Calculated properties

HSE06@PBE gives ordered Ga0.5Al0.5N [#156] a theoretical Eg^dir of 4.058 eV. Experimentally, unstrained KBr (Fm-3m) has a band gap of 7.4 eV. LDA gives KBr [#225] (on the lattice of KI) a theoretical Eg^dir of 3.819 eV. HSE06@PBE predicts that ordered Hf0.25Zr0.75S2 [#1] (-1.6% uniaxial strain along [100]) has a theoretical Eg^dir of 2.033 eV. GGA-PBEsol predicts that Zn2MgS3 [#156] (+1% biaxial strain in the (0001) plane) has a theoretical Eg^dir of 2.335 eV.